## rock-salt vanadium mononitride [Fm-3m]
r²SCAN results
ħω_p (intraband, unscreened): 5.32 eV
lowest bulk plasmon energy: 12.50 eV
solar absorptivity of the opaque material: 43 %
light transmittance τv of a 10 nm layer: 36 %
average interband ε₂ between 800 and 2500 nm: 21
experimental value: VN (Fm-3m): plasma energy 8.04 eV (film, 295 K, Drude-Lorentz fit to published optical spectra)